| Compound | Space group | System | experimental value | Theory | Remark | Result |
|---|---|---|---|---|---|---|
| tetragonal Hg₂Te₇Zn₅ | I4̄m2 | substitutional Al on the Zn site (site 1 of 3), 1 in 10 | - | r2SCAN | - | unit cell dimension a 4.404 Å; lattice parameter c 44.63 Å; average of the 4 shortest interatomic distances from the doping site 2.668 Å; relative change in volume per atom 1.564 % |
| cubic Cu₆NbO₈ | Fm3̄m | - | - | r2SCAN | - | unit cell dimension a 9.137 Å |
| hexagonal Ge₅Sn | P6₃mc | substitutional P on the Ge site (site 4 of 5), 1 in 40 | - | r2SCAN | - | unit cell dimension a 4.117 Å; lattice parameter c 20.29 Å; average of the 4 shortest interatomic distances from the doping site 2.466 Å; relative change in volume per atom -0.218 % |
| trigonal Ag₃Mg₄Pd₂ | P3̄m1 | substitutional Cd on the Mg site (next to 7 Ag, 4 Mg and 3 Pd), 1 in 16 | - | r2SCAN | - | unit cell dimension a 4.548 Å; lattice parameter c 8.530 Å; average of the 14 shortest interatomic distances from the doping site 3.017 Å; relative change in volume per atom 0.298 % |
| monoclinic Ge₂Sb₄SeTe₇ | Cm | - | - | r2SCAN+rVV10 | - | unit cell dimension a 7.303 Å; unit-cell edge length b 4.215 Å; lattice parameter c 27.82 Å |
| triclinic Cu₃Nb₂O₈ | P1̄ | substitutional Ba on the Nb site, 1 in 4 | - | r2SCAN | not the ground state | unit cell dimension a 5.560 Å; unit-cell edge length b 5.395 Å; lattice parameter c 6.321 Å; average of the 6 shortest interatomic distances from the doping site 2.662 Å; relative change in volume per atom 8.652 % |
| Zn6STe5 | Pm | - | - | r2SCAN | - | unit cell dimension a 7.339 Å; unit-cell edge length b 4.247 Å; lattice parameter c 10.37 Å |
| monoclinic Ga₄O₇Sr | C2/c | - | a = 13.462, b = 9.22, c = 5.708 Å (powder XRD, on the paper's own axes) | r2SCAN | - | unit cell dimension a 13.53 Å; unit-cell edge length b 9.242 Å; lattice parameter c 5.727 Å; conventional unit cell angle β 105.9 ° |
| alpha-B₂Mo | P6/mmm | substitutional Pd on the Mo site, 4.17% Pd | - | r2SCAN | - | unit cell dimension a 3.034 Å; lattice parameter c 3.308 Å; average of the 12 shortest interatomic distances from the doping site 2.434 Å; relative change in volume per atom 0.623 % |
| hexagonal Pd₆ScSn₂ | P6̄2m | - | - | r2SCAN | - | unit cell dimension a 7.484 Å; lattice parameter c 3.114 Å |
| tetragonal BiHfMg | I4/mmm | substitutional Cd on the Mg site, 10% Cd | - | r2SCAN | - | unit cell dimension a 4.401 Å; lattice parameter c 15.03 Å; average of the 9 shortest interatomic distances from the doping site 3.121 Å; relative change in volume per atom 0.321 % |
| trigonal Mo₃Se₂Te₆Ti | P3m1 | - | - | r2SCAN+rVV10 | - | unit cell dimension a 3.532 Å; lattice parameter c 27.68 Å |
| CoCNO2H5Cl2 | C2/c | - | - | r2SCAN+rVV10 | - | unit cell dimension a 7.535 Å; unit-cell edge length b 11.27 Å; lattice parameter c 6.802 Å |
| NbAu2Zn3 | P4/mmm | - | - | r2SCAN | - | unit cell dimension a 2.875 Å; lattice parameter c 11.42 Å; density ρ 12.02 g/cm³; mean nearest-neighbour distance 2.774 Å; shortest nearest-neighbor distance 2.760 Å |
| orthorhombic CuNaTe₃Zr | Pnma | - | a = 14.34, b = 4.06, c = 10.93 Å (single crystal, 113 K, single-crystal X-ray diffraction, on the paper's own axes) | r2SCAN | - | unit cell dimension a 14.68 Å; unit-cell edge length b 4.106 Å; lattice parameter c 11.07 Å |
| trigonal NbSi₂ | P3₁12 | substitutional Ti on the Nb site, 1 in 9 | - | r2SCAN | - | unit cell dimension a 4.788 Å; lattice parameter c 6.577 Å; average of the 10 shortest interatomic distances from the doping site 2.686 Å; relative change in volume per atom -0.415 % |
| orthorhombic AsGePZn | I2₁2₁2₁ | substitutional B on the Ge site, 1 in 8 | - | r2SCAN | - | unit cell dimension a 5.463 Å; unit-cell edge length b 5.505 Å; lattice parameter c 10.89 Å; average of the 4 shortest interatomic distances from the doping site 2.089 Å; relative change in volume per atom -3.283 % |
| orthorhombic KNaPtTe₂ | Cmc2₁ | substitutional Br on the Te site (7-fold site), 1 in 12 | - | r2SCAN | - | unit cell dimension a 3.994 Å; unit-cell edge length b 12.14 Å; lattice parameter c 12.40 Å; average of the 2 shortest interatomic distances from the doping site 2.867 Å; relative change in volume per atom -0.705 % |
| tetragonal SiS2 | I-42d | Rh substituting for Si, 1 in 8 | - | r2SCAN | - | unit cell dimension a 5.578 Å; lattice parameter c 8.659 Å; average of the 4 shortest interatomic distances from the doping site 2.237 Å; relative change in volume per atom 0.808 % |
| MoNb₂Ti₄ | - | (001)-oriented film, about 12 Å thick ({11-20} on the underlying hexagonal axes) | - | PBEsol | - | unit cell dimension a 2.826 Å; unit-cell edge length b 6.879 Å; mean nearest-neighbour distance 2.620 Å; vertical distance between the top and bottom atoms 10.68 Å |
| tetragonal C₄HfZr₄ | I4/m | - | - | r2SCAN | - | unit cell dimension a 7.447 Å; lattice parameter c 4.695 Å; density ρ 7.544 g/cm³; mean nearest-neighbour distance 2.245 Å; shortest nearest-neighbor distance 2.236 Å |
| monoclinic Mo₃Si₄Tb₂ | P2₁/c | - | - | PBEsol | - | unit cell dimension a 6.795 Å; unit-cell edge length b 6.829 Å; lattice parameter c 6.691 Å; density ρ 8.138 g/cm³; mean nearest-neighbour distance 2.582 Å; conventional unit cell angle β 109.3 ° |
| orthorhombic Fr₂GeP₂ | Ibam | - | - | HSE06 | - | unit cell dimension a 7.764 Å; unit-cell edge length b 14.63 Å; lattice parameter c 6.423 Å |
| trigonal Hf₃S₅Se₅Sn₂ | P3m1 | substitutional Cr on the Sn site (site 2 of 2), 1 in 6 | - | r2SCAN+rVV10 | - | unit cell dimension a 3.694 Å; lattice parameter c 30.18 Å; average of the 6 shortest interatomic distances from the doping site 2.487 Å; relative change in volume per atom -1.556 % |